First-principles data

| Crystal | Symmetry | Case | observed | Method | Result |
|---|---|---|---|---|---|
| sodium germanate (Na2GeO3) | Cmc21, orthorhombic | +3% biaxial strain in (001), no Poisson relaxation | - | GGA-PBEsol | hole eff. mass (directional harmonic avg.) 3.388 mₑ; total energy per atom referenced to zero strain 10.27 meV per atom; mean biaxial stress (tension positive) 3.667 GPa |
| niobium nitride (NbN) | Fm-3m, cubic | - | volume = 10.57 Å³/atom (diffraction) | TPSS | volume per atom 11 Å3/atom |
| ordered PbSe0.25Te0.75 | P4/mmm, tetragonal | - | - | MACE-MPA-0 (machine-learned potential) | volume per atom 34 Å3/atom |
| Pb2Pd | I4/mmm, tetragonal | - | Pb2Pd (I4/mcm): volume = 22.95 Å³/atom (diffraction) | r2SCAN+rVV10 | volume per atom 24 Å3/atom |